{"formula": "L12 Pt3Co", "xc": "HSE06", "remark": "without LO-TO splitting", "highest-frequency Γ mode without LO–TO splitting [cm^-1]": 206}
{"formula": "Ba4P2ClBr", "sg": "#10", "xc": "r2SCAN", "lowest optical-branch frequency at the BZ center (negative for an imaginary mode) [cm^-1]": 52.83, "mean high-frequency relative permittivity": 5.006, "static refractive index n(0) averaged over directions": 2.237}
{"formula": "Ir10CrTa", "sg": "#12", "xc": "r2SCAN", "V/N [Å³/atom]": 14}
{"formula": "WZr3Si3Ge", "sg": "Pm", "xc": "BEEF-vdW", "remark": "doubtful: it includes the strain energy of another functional's geometry", "enthalpy of formation [eV per atom]": -0.6}
{"formula": "CuRbSe", "sg": "#139", "xc": "PBEsol", "remark": "doubtful", "static relative permittivity": 7}
{"formula": "ZnHgMgTe3", "sg": "#25", "xc": "PET-OMat-S (machine-learned potential)", "remark": "without LO-TO splitting", "highest-frequency Γ mode without LO–TO splitting [cm^-1]": 279}
{"formula": "Cu3Mg2Ge", "sg": "#166", "xc": "LDA", "V/N [Å³/atom]": 14}
{"formula": "InGa2AsSb2", "sg": "#44", "case": "uniaxial strain ∥ [001]: +4.5%", "xc": "PET-MAD-S 1.6 (machine-learned potential)", "remark": "without LO-TO splitting", "highest-frequency Γ mode without LO–TO splitting [cm^-1]": 228}
{"formula": "Al4InN5", "sg": "#44", "xc": "PET-OMat-S (machine-learned potential)", "Debye temperature from elastic constants [K]": 730.5}
{"formula": "TlLi2PBr6", "sg": "#148", "xc": "optPBE-vdW", "V/N [Å³/atom]": 31}
{"formula": "Sn2Ge9C", "sg": "#156", "xc": "r2SCAN", "density [g cm⁻³]": 5.429, "average distance from each atom to its closest neighbor [Å]": 2.382, "length of lattice vector a [Å]": 4.013, "unit-cell parameter c [Å]": 19.80, "mean C-site bond distance (CN = 4) [Å]": 2.281}
{"formula": "Mo2TiS3Se3", "sg": "R3", "xc": "LDA", "V/N [Å³/atom]": 18}
{"formula": "MgZn2As2", "sg": "P-3m1", "xc": "HSE06", "lowest optical-branch frequency at the BZ center (negative for an imaginary mode) [cm^-1]": 78.86}
{"formula": "CaCo2Si2N", "sg": "I4/mmm", "xc": "MS2", "remark": "doubtful: it includes the strain energy of another functional's geometry", "enthalpy of formation [eV per atom]": -0.7}
{"formula": "MoRuRhSi", "sg": "I4/mmm", "xc": "PBEsol", "B0 [GPa]": 289}
{"formula": "Hg5S2Se2Te", "sg": "#160", "xc": "TM", "enthalpy of formation [eV per atom]": -0.1}
{"formula": "Cd3Mg2Te5", "sg": "#119", "xc": "PBEsol", "V/N [Å³/atom]": 34}
{"formula": "ZrLu2N2", "sg": "#166", "xc": "rVV10", "remark": "without LO-TO splitting", "highest-frequency Γ mode without LO–TO splitting [cm^-1]": 454}
{"formula": "Nb4TiCN4", "sg": "P-6m2", "xc": "HSE12s+SOC", "theoretical VBM–CBM gap [eV]": 0.0}
{"formula": "Cu2PbTe3", "sg": "Cm", "xc": "HSE06", "V/N [Å³/atom]": 30}
{"formula": "Si7C", "sg": "P-4m2", "case": "-0.8% biaxial strain in the (110) plane", "xc": "Tersoff (force field)", "V/N [Å³/atom]": 17}
{"formula": "CuRh2Hf", "sg": "#123", "xc": "MACE-MPA-0 (machine-learned potential)", "c44 [GPa]": 111.0, "Poisson's ratio (Hill)": 0.299, "polycrystalline longitudinal sound velocity [km/s]": 5.221, "vt (polycrystal) [km/s]": 2.794, "Debye temperature from elastic constants [K]": 377.7}
{"formula": "TiNbNi2Zn2", "sg": "P-3m1", "xc": "HSE06", "remark": "without LO-TO splitting", "highest-frequency Γ mode without LO–TO splitting [cm^-1]": 311}
{"formula": "AgSrPO4", "sg": "#63", "xc": "WC", "enthalpy of formation [eV per atom]": -2.3}
{"formula": "SnCaTe2", "sg": "#123", "xc": "PBEsol", "Hill shear modulus [GPa]": 24.67, "VRH Young's modulus [GPa]": 62.43, "c11 [GPa]": 78.43, "c12 [GPa]": 43.62, "c13 [GPa]": 9.87}
{"formula": "Co2FeGa", "sg": "P4/mmm", "xc": "r²SCAN+rVV10", "remark": "doubtful: it includes the strain energy of another functional's geometry", "enthalpy of formation [eV per atom]": -0.2, "measured": "Co2FeGa (Fm-3m): formation enthalpy = -103 kJ/mol (give or take 0.027, at 298 K, by direct synthesis calorimetry)"}
{"formula": "TiZnN2", "sg": "#122", "case": "biaxially strained by +1.5% in the (001) plane", "xc": "PBEsol", "theoretical direct band gap [eV]": 2.487}
{"formula": "IrBa3O6", "sg": "#12", "xc": "PBEsol", "remark": "not the ground state", "magnetic moment [μ_B/atom]": 0.3}
{"formula": "CoMoTa2", "sg": "#123", "xc": "r²SCAN+rVV10", "mean density of states in a window of roughly ±0.2 eV centred on EF [states/eV per atom]": 0.721, "⟨vF⟩ [10⁵ m/s]": 3.541}
{"formula": "Zn3Cd4S5Te2", "sg": "#160", "xc": "r2SCAN", "V/N [Å³/atom]": 25}
{"formula": "Ge5Si3", "sg": "#6", "case": "biaxially strained by +2.4% in the (001) plane", "xc": "Tersoff (force field)", "lowest optical-branch frequency at the BZ center (negative for an imaginary mode) [cm^-1]": 113.1}
{"formula": "Sr3GeO5", "sg": "#215", "case": "at p = 15 GPa", "xc": "PBEsol", "lowest optical-branch frequency at the BZ center (negative for an imaginary mode) [cm^-1]": 12.78}